First-principles data

According to r²SCAN, PdSiS (space group #29) has a calculated minimum vertical band gap of 1.026 eV.
At the DD-PBE0 level, YGaAl<sub>2</sub>N<sub>4</sub> (space group #12) shows a calculated minimum vertical band gap of 2.972 eV.
According to vdW-DF2, ordered In<sub>0.4</sub>Ga<sub>0.6</sub>N (space group #8) (remark: doubtful: the gap is so narrow that the bands may be crossed or inverted) has a calculated minimum vertical band gap of 0.078 eV. In experiments on In0.4Ga0.6N (alloy, P63mc), the band gap is 2.05 eV (film, optical transmission).
At the PBE0-1/3 level, Cs<sub>2</sub>ZnSi (space group #63) shows a calculated minimum vertical band gap of 1.954 eV.
According to HSE06+D3(BJ), C<sub>14</sub>H<sub>22</sub>Cl<sub>2</sub>Cu<sub>2</sub>N<sub>4</sub>O<sub>2</sub> (space group #2) (at a pressure of 6 GPa) (remark: doubtful: the cell isn't fully relaxed) has a calculated minimum vertical band gap of 1.455 eV.
According to r²SCAN, H<sub>3</sub>GaNF<sub>3</sub> (space group #39) ((010) in-plane biaxial strain of +2.25%) has a calculated minimum vertical band gap of 6.349 eV.
At the DSH level, C4S6 (space group P21/c) (at 1.5 GPa) shows a calculated minimum vertical band gap of 2.498 eV.
According to TM, In<sub>4</sub>B<sub>3</sub>P<sub>7</sub> (space group #44) (at a pressure of 3 GPa) has a calculated minimum vertical band gap of 0.449 eV.
According to r²SCAN+D3(BJ), 2H-WS2 (space group P63/mmc) (+1.2% shear strain between [1-100] and [0001]) has a calculated minimum vertical band gap of 1.898 eV. As measured, unstrained WS2 (P63/mmc) has a smallest direct gap of 1.97 eV (spectroscopic ellipsometry).
According to r²SCANh, ordered BCl<sub>0.5</sub>Br<sub>2.5</sub> (space group #6) has a calculated minimum vertical band gap of 5.290 eV.
At the B1WC level, Ge4SeTe3 (space group Pm) (at 2 GPa) (remark: doubtful: the step to a band edge, which was taken from another method's bands, may not hold here) shows a calculated minimum vertical band gap of 0.788 eV.
At the B1WC level, SrPbH<sub>2</sub>O<sub>2</sub>ClBr (space group #156) (uniaxial strain ∥ [11-20]: -0.8%) shows a calculated minimum vertical band gap of 4.720 eV.
According to r²SCAN50, NiBaO2 (space group Cmcm, #63) (+1.6% biaxial strain parallel to (100)) has a calculated minimum vertical band gap of 6.696 eV.
According to PBE0, Pb6SSeTe4 (space group Cm) (-2% biaxial strain in the (100) plane) has a calculated minimum vertical band gap of 1.497 eV.
According to mTASK, GeS2 (space group P42/nmc) (at 4 GPa) has a calculated minimum vertical band gap of 2.833 eV.
At the HSE level, zinc-blende CdSe (space group F-43m) (+0.75% uniaxial strain along [111]) shows a calculated minimum vertical band gap of 1.469 eV, a harmonic mean of the directional hole effective masses of 0.263 m0, a strain energy of -0.274 meV per atom and a uniaxial tensile stress (negative in compression) of 0.437 GPa. Experimentally, unstrained CdSe (P63mc) has a hole mass of 0.6 m_e. Experimentally, unstrained CdSe (zincblende, F-43m) has a band gap of 1.7 eV (300 K).
According to HSE, BeCd<sub>5</sub>Te<sub>6</sub> (space group #156) (lattice parameters set to BeZn<sub>5</sub>Te<sub>6</sub> values) has a calculated minimum vertical band gap of 2.268 eV.
At the HISS level, C6H12N2S4 (space group P-1) (at 2 GPa) shows a calculated minimum vertical band gap of 1.381 eV.
According to HSE, Ca<sub>2</sub>CuInO<sub>3</sub>S (space group #129) has a calculated minimum vertical band gap of 1.974 eV and a median optical transition energy of 7.996 eV.
At the SG4 level, Hg<sub>2</sub>SiSe<sub>4</sub> (space group #121) shows a calculated minimum vertical band gap of 0.818 eV.
According to r²SCANh, Al<sub>4</sub>SiO<sub>4</sub> (space group #36) has a calculated minimum vertical band gap of 3.903 eV and a median optical transition energy of 6.848 eV.
At the r²SCAN level, InSbF6 (space group R-3) (on the lattice of InAsF6) (remark: doubtful: two programs disagree under PBEsol) shows a calculated minimum vertical band gap of 3.250 eV.
At the HSE level, Ca<sub>3</sub>SeO<sub>6</sub> (space group #148) shows a calculated minimum vertical band gap of 5.330 eV and a harmonic mean of the directional hole effective masses of 2.259 m0.
According to r²SCAN+D3(BJ), C<sub>20</sub>H<sub>10</sub>Br<sub>8</sub>O<sub>4</sub> (space group #2) has a calculated minimum vertical band gap of 2.292 eV.
According to r²SCAN+rVV10, TeOCl<sub>4</sub> (space group #87) (remark: doubtful: two programs disagree under rev-vdW-DF2) has a calculated minimum vertical band gap of 1.510 eV.
According to HSE, CsCuZnSe<sub>2</sub> (space group #67) has a calculated minimum vertical band gap of 3.215 eV and a harmonic mean of the directional hole effective masses of 0.952 m0.
According to PBE0, AgAuSrO<sub>2</sub> (space group #15) has a calculated minimum vertical band gap of 3.412 eV.
According to GW (G0W0 from PBEsol), Hf<sub>2</sub>GeSiO<sub>8</sub> (space group #115) ((001) in-plane biaxial strain of +0.5%) has a calculated minimum vertical band gap of 5.388 eV.
According to DFT-LDA, CaTiPb<sub>2</sub>O<sub>6</sub> (space group #99) ((001) in-plane biaxial strain of +1.5%) has a calculated minimum vertical band gap of 1.654 eV.
At the HSE level, Ge<sub>2</sub>Si<sub>11</sub>C (space group #44) shows a calculated minimum vertical band gap of 0.416 eV.
At the HSE level, sodium trichloride (space group #166) (under uniaxial strain of +1% in the [1-100] direction, other dimensions fixed) shows a calculated minimum vertical band gap of 3.952 eV.
At the HSE level, HgMg<sub>3</sub>S<sub>3</sub>Te (space group #156) shows a calculated minimum vertical band gap of 0.958 eV.